How well do first-principles methods describe UNi2Ge2 (I4/mmm)?

### Lattice constant c
| source | value | notes |
|---|---|---|
| DFT-PBEsol | 9.589 Å | calculated |
| measured | 9.478 Å | ThCr2Si2 type |
| measured | 9.464 Å | diffraction |

### Lattice constant a
| source | value | notes |
|---|---|---|
| DFT-PBEsol | 4.007 Å | calculated |
| measured | 4.095 Å | ThCr2Si2 type |
| measured | 4.106 Å | diffraction |

### Volume
| source | value | notes |
|---|---|---|
| MACE-MPA-0 (machine-learned potential) | 16.03 Å³/atom | calculated |
| mBEEF | 15.58 Å³/atom | calculated |
| DFT-HSE06 | 16.03 Å³/atom | calculated |
| PET-OMat-S (machine-learned potential) | 16 Å³/atom | calculated |
| DFT-PBEsol | 15.39 Å³/atom | calculated |
| r2SCAN+rVV10 | 15.93 Å³/atom | calculated |
| DFT-r2SCAN | 16.14 Å³/atom | calculated |
| rVV10 | 16.59 Å³/atom | calculated |
| measured | 15.96 Å³/atom | diffraction |

### Band gap
| source | value | notes |
|---|---|---|
| mBEEF | 0.00 eV | calculated |
| DFT-r2SCAN | 0.00 eV | calculated |
| DFT-PBEsol | 0.00 eV | calculated |
| DFT (LDA) | 0.00 eV | calculated |
| r2SCAN+SOC | 0.00 eV | calculated |
| r2SCAN+rVV10 | 0.00 eV | calculated |
| SCAN+rVV10 | 0.00 eV | calculated |
| rVV10 | 0.00 eV | calculated |
| measured | 0 eV | ThCr2Si2 type, a metal, no gap |